Task: estimate the HSE06@PBE result for rhombohedral MoSTe (R3m) (biaxially strained by -0.8% in the (0001) plane).
Answer: computed smallest direct gap 1.894 eV

Q: What does GW (G0W0 from PBE) give for tetragonal NbO4Sc (P-4m2) (at p = 4 GPa)?
A: The computed smallest direct gap is 3.268 eV.
In the lab, NbO4Sc (monoclinic wolframite-type, P2/c) at ambient pressure shows a band gap of 4.8 eV (powder, UV-vis diffuse reflectance).